Calculated properties

* trigonal HfSSe (space group P3m1): GW (G0W0@PBE) calculated band gap 1.40 eV
* monoclinic InGa3As3Sb (space group Cm), ε_[001] = +3%, uniaxial: r2SCAN calculated band gap 0.00 eV
* rhombohedral NaLiNb2O6 (space group R3), +1.2% biaxial strain parallel to (0001): mBJ calculated band gap 3.84 eV
* Hg3STe2 (space group P3m1), +0.75% uniaxial strain along [0001]: MS2 calculated band gap 0.00 eV
* trigonal In3GaSe3S (space group P3m1), +1.6% biaxial strain parallel to (0001): PBE (remark: doubtful: the gap is so narrow that the bands may be crossed or inverted) calculated band gap 0.12 eV
* orthorhombic Al2Ga2PSb3 (space group Amm2), at p = 0.5 GPa: HSE06@PBE calculated band gap 0.82 eV
* cubic C (space group Fd-3m), -1.5% equibiaxial strain in (001), other strain components zero: HSE06+D4 calculated band gap 5.14 eV [experiment: unstrained C (diamond, Fd-3m): band gap = 5.5 eV (300 K)]
* orthorhombic ordered Sn0.5Si0.5O2 (space group Cmmm): r2SCAN+D3(BJ) calculated band gap 3.11 eV
* trigonal CrS2 (space group P-3m1): rVV10 calculated band gap 0.00 eV
* trigonal In2Al4AsPSb4 (space group P3m1): PBE calculated band gap 0.00 eV
* trigonal ordered Sn0.125Si0.875C (space group P3m1), +1.6% biaxial strain parallel to (0001): HSE06@PBE calculated band gap 1.99 eV
* rhombohedral AgHF2 (space group R-3m), at p = 8 GPa: HSE06@PBE calculated band gap 3.31 eV
* tetragonal ordered Cs0.6Na0.4Cl (space group P4/mmm): LDA calculated band gap 4.00 eV
* monoclinic VPtS4 (space group P2/m), at p = 6 GPa: PBEsol calculated band gap 0.00 eV
* orthorhombic TaW3 (space group Cmmm): WC calculated band gap 0.00 eV
* MgSnP2 (space group Ima2): PBEsol calculated band gap 0.00 eV
* Pt2BeGa (space group Fm-3m): LDA calculated band gap 0.00 eV
* wurtzite CdSe: HSE06@PBE calculated band gap 1.30 eV [experiment: band gap = 1.73 eV (wurtzite, at Γ)]
* CuI, two-dimensional crystal, uniaxial strain of -1.5% in the sheet plane, transverse to the shortest primitive vector: HSEsol calculated band gap 3.34 eV
* cubic ordered Cd0.75Zn0.25S (space group P-43m), at p = 6 GPa: r2SCAN calculated band gap 1.93 eV
* rhombohedral ordered In0.5Ga0.5N (space group R3m), ε_[0001] = -0.5%, uniaxial: PW91 calculated band gap 0.36 eV [experiment: In0.5Ga0.5N (alloy, wurtzite, P63mc): band gap = 1.75 eV (film, 295 K, optical absorption)]
* SrEuCuO4 (space group I4mm): r2SCAN calculated band gap 0.00 eV
* trigonal CsRbSnF6 (space group P-3m1), P-3m1 ordering, 100% unlike pairs: MS2 calculated band gap 6.03 eV
* A15 Mo3Ga (space group Pm-3n), ε_[001] = -1.5%, uniaxial: r2SCAN calculated band gap 0.00 eV [experiment: unstrained Mo3Ga (A15, Pm-3n): band gap = 0 eV (a metal, no gap)]
* monoclinic BiSbSeTe2 (space group C2/m), +3% equibiaxial strain in (100), other strain components zero: HSE06 (remark: doubtful: the gap is so narrow that the bands may be crossed or inverted) calculated band gap 0.10 eV
* elpasolite Cs2AgInCl6: GLLB-SC calculated band gap 2.30 eV
* ScInN2 (space group R-3m), -1.6% biaxial strain in the (0001) plane: HSE03 calculated band gap 2.76 eV
* rhombohedral RuBiFe2O6 (space group R3): HSE06 (remark: doubtful) calculated band gap 0.00 eV
* cubic Sn5C3 (space group P-43m): LDA calculated band gap 0.00 eV
* tetragonal InPb2NbO6 (space group P4/mmm): HSE06@PBE calculated band gap 2.82 eV
* ThCr2Si2-type BaFe2As2, +1% biaxial strain parallel to (001): MS2 calculated band gap 0.00 eV [experiment: unstrained BaFe2As2 (phase not stated): band gap = 0 eV (a metal, no gap)]
* Cs2Zn3N2S (space group P6/mmm): PBE calculated band gap 0.30 eV